Li4MnF7 (F-43m) | DFT (PBEsol) | magnetization M 0.33 μB per atom
SrPbTi2O6 (Fm-3m) | HSE06 hybrid DFT (remark: doubtful: the k-points may have missed a band edge, or a crossing of bands) | calculated minimum direct energy gap 3.413 eV
CuPt-ordered AlGaAs$_{2}$ (R3m, rhombohedral), -3% uniaxial strain parallel to [0001] | DFT (PBEsol) | energy difference ΔE with respect to the unstrained lattice 8.252 meV per atom | uniaxial stress (+ tensile, − compressive) -3.792 GPa
marcasite-type osmium diphosphide (Pnnm, orthorhombic), -2% uniaxial strain parallel to [100] | DFT-LDA | energy difference ΔE with respect to the unstrained lattice 6.609 meV per atom | uniaxial stress (+ tensile, − compressive) -7.205 GPa
palladium (Pd) | EAM (force field) | average volume per atom 14.7 Å^3/atom [expt.: volume = 14.71 Å³/atom (diffraction)]
tetragonal PaYO$_{4}$ (I4$_{1}$/amd, tetragonal), +4.5% (001) biaxial strain | DFT (PBEsol) | average volume per atom 13.5 Å^3/atom
orthorhombic NiPtS$_{2}$ (Pmmm, orthorhombic) | DFT (PBEsol) (remark: doubtful) | mean Fermi speed 2.596 10⁵ m/s
monoclinic CrPdO$_{2}$ (C2/m, monoclinic), -3% uniaxial strain parallel to [010] | DFT-LDA | average volume per atom 10.2 Å^3/atom
tetragonal YLaSb$_{2}$ (P4/mmm, tetragonal) | LDA (VWN) | density of electronic states g(E) within roughly 0.2 eV on either side of the Fermi level 0.131 states/eV per atom
monoclinic SnHfCd$_{4}$O$_{8}$ (P2/m, monoclinic), at 2.5 gigapascals | DFT (PBE) (remark: doubtful) | direction-averaged hole mass m$_{h}$ (harmonic mean) 1.501 m_0
tetragonal CuNiTi (I4mm, tetragonal), +2% axial strain along [110] at fixed cross-section | DFT (PBE) | density of electronic states g(E) within roughly 0.2 eV on either side of the Fermi level 0.462 states/eV per atom | mean Fermi speed 3.602 10⁵ m/s
niobium diselenide (NbSe$_{2}$), 2D form, in-plane strain: +1.5%, biaxial | GFN1-xTB (tight binding) (remark: without LO-TO splitting) | maximum zone-center phonon frequency (no LO-TO splitting) 251 cm-1
hexagonal MoWSe$_{4}$ (P$\bar{6}$m2, hexagonal) | GW (G0W0 from LDA) (remark: doubtful) | calculated electronic band gap 1.09 eV [expt.: Mo0.5W0.5Se2 (monolayer, P63/mmc): optical gap = 1.65 eV (monolayer, 12 K, photoluminescence)]
orthorhombic TiZrBa$_{2}$O$_{6}$ (Pmm2, orthorhombic), +2% (001) biaxial strain | rigid-ion Morse (force field) (remark: doubtful) | average volume per atom 14.2 Å^3/atom
CsPbCl3 (Pnma) | PW91 | calculated minimum direct energy gap 3.423 eV
cubic strontium fluoride | PBE+D2 | calculated electronic band gap 7.00 eV